First-principles data

VAgCs$_2$S$_4$ (space group Fddd) was studied in r2SCAN meta-GGA, where its mean atomic volume equals 31.2 Å³ per atom. When VAgCs2S4 (Fddd) is measured, the volume is 30.87 Å³/atom (diffraction).